At the PBEsol level, a two-dimensional crystal of ordered W0.5Mo0.5Te2 shows a work function of 4.47 eV.
At the PBE level, a two-dimensional crystal of PtSe2 shows a calculated widest gap near the Fermi level of 1.393 eV and a calculated gap between filled and empty levels of 1.393 eV.
At the revPBE level, a (001)-oriented surface of Sc2Pt (#62) (thickness t = 16.5 Å) shows a work function of 2.94 eV.
At the PBE+D3(BJ) level, a two-dimensional crystal of Bi2InSbTe6 (#8) (1-layer slab) (remark: doubtful) shows an electron affinity of 4.74 eV.
According to PBEsol, a (010)-oriented surface of ordered Hf0.8Zr0.2N (#71) (thickness t = 6.8 Å) (remark: doubtful) has a density of states within about 0.2 eV of the Fermi level of 0.383 states/eV per atom.
According to PW91, a (111)-oriented surface of L12 Ni3Mn (#221) (thickness t = 6.1 Å) has a work function of 4.56 eV.
At the MACE-MPA-0 (machine-learned potential) level, MoP2 (#12) shows a volume of 14.8 Å³/atom.
According to PBEsol, the neutral point defect O(i) in Sc2InGaO6 (#146) (40-atom simulation cell, with respect to the elemental phases) has a formation energy of 1.52 eV.
At the PBEsol+D3(BJ)-ATM level, CuAu-ordered Al0.5Ga0.5N shows a volume of 10.8 Å³/atom.
At the PBE level, NiAs-type LaI shows a volume of 33.3 Å³/atom. In experiments on LaI (P63/mmc), the volume is 32.46 Å³/atom (diffraction).
At the PBE+D3(BJ) level, the neutral point defect V(La) in rhombohedral perovskite LaAlO3 (40-atom simulation cell) (remark: doubtful: the moment doesn't fit the electron count, so bands are partly filled on this k-mesh) shows a calculated widest gap near the Fermi level of 4.026 eV and a calculated gap between filled and empty levels of 0.000 eV. Experiment gives undoped LaAlO3 (R-3c) a band gap of 5.6 eV (single crystal, optical measurement).
According to SevenNet-l3i5 (machine-learned potential), Ta3Hf3Sb2 (#25) has a formation energy of -0.19 eV/atom.
According to PBE+D3(BJ), the neutral point defect V(Hf) (site 2 of 2) in ordered Hf0.75Zr0.25S2 (#12) (24-atom simulation cell, with respect to the elemental phases) has a formation energy of 9.23 eV.
According to PET-MAD-S 1.6 (machine-learned potential), SnCSi22 (#38) has a longitudinal speed of sound in a polycrystal of 7.926 km/s, a transverse speed of sound in a polycrystal of 4.675 km/s and an elastic Debye temperature of 571.9 K.
According to PBEsol, the (010) surface of RhPtO4 (Cmmm) (6.4 Å film) has a surface energy of 1.13 J/m2.
According to PET-MAD-S 1.6 (machine-learned potential), scheelite-type CaZnF4 has a volume of 12.7 Å³/atom. In experiments on it, the volume is 13.00 Å³/atom (diffraction).
According to PBEsol, Pt3Au (#15) has a density of states within about 0.2 eV of the Fermi level of 1.236 states/eV per atom.
At the PBE level, a (001)-oriented surface of Ti3CN2 (#71) (thickness t = 4.5 Å) shows a surface energy of 2.76 J/m2.
At the WC level, the (11-20) surface of ScAlN2 (P3m1) (10.0 Å film) shows an electron affinity of 2.07 eV.
According to LDA, a (11-20)-oriented surface of Ti4CN3 (#166) (thickness t = 7.5 Å) (remark: doubtful: it includes the strain energy of another functional's geometry) has a surface energy of 3.46 J/m2.
According to SevenNet-l3i5 (machine-learned potential), the point defect S(Te) (next to 1 Te) in BaThTe4 (#12) (substitution level 1/24) has a substitution energy of -0.34 eV.
According to GFN1-xTB (tight binding), HfPbSi4N8 (#160) has a mean electron effective mass of 0.48 m_e.
At the PBE level, the point defect O(N) (next to 3 Ga and 1 In) in In2GaAl2N5 (#160) (substitution level 1/15) shows a substitution energy of -1.61 eV.
At the PET-OMat-S (machine-learned potential) level, TaW2C3 (#187) (remark: without LO-TO splitting) shows a highest zone-center phonon frequency of 704 cm-1.